Computed values

Task: estimate the RPBE result for the Ga(Al)⁰ defect (site 2 of 2) in Ga₂AlAs₃ (space group No. 6) (periodic cell with 24 atoms).
Answer: calculated maximum bandgap in the neighbourhood of the Fermi energy 0.721 eV and calculated gap between the highest occupied and lowest unoccupied levels 0.721 eV

Task: estimate the PBEsol+D3(BJ) result for the V(Se)⁰ defect (site 4 of 5) in CdZn₄Se₅ (space group No. 8) (periodic cell with 30 atoms).
Answer: calculated maximum bandgap in the neighbourhood of the Fermi energy 0.969 eV and calculated gap between the highest occupied and lowest unoccupied levels 0.969 eV
As measured, Cd0.2Zn0.8Se (alloy, zincblende, F-43m) has a band gap of 2.37 eV (film, 300 K, spectroscopic ellipsometry).

Task: estimate the GGA-PBEsol result for the Ge(Si)⁰ defect (site 1 of 2) in GeSi₃O₈ (space group No. 65) (periodic cell with 24 atoms).
Answer: calculated maximum bandgap in the neighbourhood of the Fermi energy 3.728 eV and calculated gap between the highest occupied and lowest unoccupied levels 3.728 eV

Q: What does RPBE give for InAlO₃ (space group No. 155)?
A: The calculated maximum bandgap in the neighbourhood of the Fermi energy is 2.368 eV and the calculated gap between the highest occupied and lowest unoccupied levels is 2.368 eV.

Q: What does DFT-LDA give for the Sn(Sb) defect in stibiocolumbite (SbNbO₄) (doped with 25% tin) (remark: doubtful: the moment doesn't fit the electron count, so bands are partly filled on this k-mesh)?
A: The calculated maximum bandgap in the neighbourhood of the Fermi energy is 1.407 eV and the calculated gap between the highest occupied and lowest unoccupied levels is 0.000 eV.
In the lab, undoped SbNbO4 (Pna21) shows a band gap of 3.1 eV (powder).

Q: What does r2SCAN+rVV10 give for a neutral F interstitial in Sn4S7Se (space group R3m) (24-atom cell)?
A: The calculated maximum bandgap in the neighbourhood of the Fermi energy is 0.856 eV and the calculated gap between the highest occupied and lowest unoccupied levels is 0.000 eV.

Q: What does RPBE give for Sc₂In₂AlGaN₆ (space group No. 25)?
A: The calculated maximum bandgap in the neighbourhood of the Fermi energy is 1.543 eV and the calculated gap between the highest occupied and lowest unoccupied levels is 1.543 eV.

Q: What does HSE give for P substituting for S in Cs2MnS2 (space group Ibam) (25% P) (remark: doubtful)?
A: The calculated maximum bandgap in the neighbourhood of the Fermi energy is 1.028 eV.

Task: estimate the r²SCAN result for the Alᵢ⁰ defect in InAlPAs (space group No. 160) (periodic cell with 28 atoms).
Answer: calculated maximum bandgap in the neighbourhood of the Fermi energy 0.774 eV and calculated gap between the highest occupied and lowest unoccupied levels 0.000 eV

Q: What does r²SCAN give for GaAl₃P₂As₂ (space group No. 6)?
A: The calculated maximum bandgap in the neighbourhood of the Fermi energy is 1.681 eV and the calculated gap between the highest occupied and lowest unoccupied levels is 1.681 eV.

Task: estimate the GGA-PBEsol result for La₂Y₂Lu₂O₉ (space group No. 156).
Answer: calculated maximum bandgap in the neighbourhood of the Fermi energy 3.527 eV and calculated gap between the highest occupied and lowest unoccupied levels 3.527 eV

Task: estimate the r2SCANh result for Fe substituting for Cr in CrBO3 (space group R-3c) (1 in 8) (remark: doubtful).
Answer: calculated maximum bandgap in the neighbourhood of the Fermi energy 2.752 eV

Q: What does GGA-PBEsol give for the Oᵢ⁰ defect in wurtzite AlN (periodic cell with 36 atoms)?
A: The calculated maximum bandgap in the neighbourhood of the Fermi energy is 3.830 eV and the calculated gap between the highest occupied and lowest unoccupied levels is 3.830 eV.
Measurements on undoped AlN (2H, P63mc) find a band gap of 6.2 eV (direct).

Q: What does r2SCAN+D3(BJ) give for WMo3S8 (space group Pmm2)?
A: The calculated maximum bandgap in the neighbourhood of the Fermi energy is 0.988 eV and the calculated gap between the highest occupied and lowest unoccupied levels is 0.988 eV.

Task: estimate the GGA-PBEsol result for the O(F) defect in CaF₂ (space group No. 225) (1 out of 16).
Answer: calculated maximum bandgap in the neighbourhood of the Fermi energy 5.912 eV and calculated gap between the highest occupied and lowest unoccupied levels 0.000 eV
As measured, undoped CaF2 (Fm-3m) has a band gap of 12.0 eV (approximate value).

Task: estimate the HSE06@PBE result for the V(Si)⁰ defect in Si₂N₂O (space group No. 36) (periodic cell with 30 atoms).
Answer: calculated maximum bandgap in the neighbourhood of the Fermi energy 4.088 eV, calculated gap between the highest occupied and lowest unoccupied levels 1.251 eV, net spin magnetization integrated over the cell 4 Bohr magnetons and largest local spin magnetic moment μ_spin 0.364 Bohr magnetons

Q: What does PBE+D3(BJ) give for the Mg(Zn)⁰ defect in MgZnO₂ (space group No. 166) (periodic cell with 28 atoms)?
A: The calculated maximum bandgap in the neighbourhood of the Fermi energy is 2.823 eV and the calculated gap between the highest occupied and lowest unoccupied levels is 2.823 eV.
In the lab, Mg0.5Zn0.5O (alloy) shows a band gap of 4.5 eV (film, metastable solid solution).

Q: What does PBE+D4 give for the V(Mg)⁰ defect (site 3 of 3) in Mg₅Zn₂O₇ (space group No. 12) (periodic cell with 42 atoms)?
A: The calculated maximum bandgap in the neighbourhood of the Fermi energy is 2.862 eV and the calculated gap between the highest occupied and lowest unoccupied levels is 0.000 eV.

Q: What does GGA-PBE give for the Si(Al) defect in OsAl₂ (space group No. 139) (biaxial ε_∥ = -1.6% on (001), doping level 1/32)?
A: The calculated maximum bandgap in the neighbourhood of the Fermi energy is 0.405 eV and the calculated gap between the highest occupied and lowest unoccupied levels is 0.000 eV.

Task: estimate the GGA-PBE result for Sb substituting for Ti in pyrophanite (MnTiO3) (space group R-3) (1 in 8).
Answer: calculated maximum bandgap in the neighbourhood of the Fermi energy 0.507 eV and calculated gap between the highest occupied and lowest unoccupied levels 0.265 eV

Task: estimate the r²SCAN result for the S(O) defect in alpha-AgGaO₂ (1 out of 14).
Answer: calculated maximum bandgap in the neighbourhood of the Fermi energy 1.086 eV and calculated gap between the highest occupied and lowest unoccupied levels 1.086 eV
In experiments on undoped AgGaO2 (R-3m), the optical gap is 2.4 eV (powder, optical onset).

Q: What does PBE0@PBE give for InGaN₂ (space group No. 160)?
A: The calculated maximum bandgap in the neighbourhood of the Fermi energy is 1.831 eV and the calculated gap between the highest occupied and lowest unoccupied levels is 1.831 eV.
In experiments on In0.5Ga0.5N (alloy, wurtzite, P63mc), the band gap is 1.75 eV (film, 295 K, optical absorption).

Q: What does GGA-PBEsol give for Ti substituting for Y in Na3CaYSe4 (space group P-43m) (1 in 4)?
A: The calculated maximum bandgap in the neighbourhood of the Fermi energy is 1.657 eV and the calculated gap between the highest occupied and lowest unoccupied levels is 0.000 eV.

Task: estimate the GGA-PBEsol result for SnSi5C6 (space group C2).
Answer: calculated maximum bandgap in the neighbourhood of the Fermi energy 1.300 eV and calculated gap between the highest occupied and lowest unoccupied levels 1.300 eV

Q: What does SCAN give for the Sb(As)⁰ defect in Ga₂AlAsSb₂ (space group No. 44) (periodic cell with 30 atoms)?
A: The calculated maximum bandgap in the neighbourhood of the Fermi energy is 0.265 eV and the calculated gap between the highest occupied and lowest unoccupied levels is 0.265 eV.

Task: estimate the r²SCAN result for the Pᵢ⁰ defect in orthorhombic CdP₂ (periodic cell with 24 atoms) (remark: doubtful).
Answer: calculated maximum bandgap in the neighbourhood of the Fermi energy 0.482 eV
When undoped CdP2 (P43212) is measured, the band gap is 2.02 eV (single crystal, 293 K).

Task: estimate the HSE result for the Mn(Ag) defect in cubic pyrochlore AgSbO₃ (1 out of 8) (remark: doubtful: the moment doesn't fit the electron count, so bands are partly filled on this k-mesh).
Answer: calculated maximum bandgap in the neighbourhood of the Fermi energy 1.357 eV, calculated gap between the highest occupied and lowest unoccupied levels 0.000 eV, net spin magnetization integrated over the cell 5.484 Bohr magnetons and largest local spin magnetic moment μ_spin 4.645 Bohr magnetons
Experiment gives undoped AgSbO3 (Fd-3m) a band gap of 2.3 eV (powder, spectroscopic ellipsometry).

Task: estimate the GGA-PBE result for the V(Bi)⁰ defect (site 1 of 2) in LaBi₂FeO₆ (space group No. 146) (periodic cell with 30 atoms) (remark: doubtful: the moment doesn't fit the electron count, so bands are partly filled on this k-mesh).
Answer: calculated maximum bandgap in the neighbourhood of the Fermi energy 0.350 eV and calculated gap between the highest occupied and lowest unoccupied levels 0.000 eV

Q: What does r²SCAN give for Pb₄S₂SeTe (space group No. 10)?
A: The calculated maximum bandgap in the neighbourhood of the Fermi energy is 0.577 eV and the calculated gap between the highest occupied and lowest unoccupied levels is 0.577 eV.

Q: What does HSE06@PBE give for GaAlO3 (space group Cm)?
A: The calculated maximum bandgap in the neighbourhood of the Fermi energy is 4.973 eV and the calculated gap between the highest occupied and lowest unoccupied levels is 4.973 eV.
When GaAlO3 (alloy, R-3c) is measured, the band gap is 6.45 eV (film, XPS energy-loss onset).

Q: What does GGA-PBE give for the In(Mo) defect in a sheet of WMoS₄ (25% In-doped, at an in-plane biaxial strain of +1%)?
A: The calculated maximum bandgap in the neighbourhood of the Fermi energy is 0.804 eV and the calculated gap between the highest occupied and lowest unoccupied levels is 0.024 eV.

Task: estimate the GGA-PBE result for Ga2AlP3 (space group P3m1).
Answer: calculated maximum bandgap in the neighbourhood of the Fermi energy 1.585 eV and calculated gap between the highest occupied and lowest unoccupied levels 1.585 eV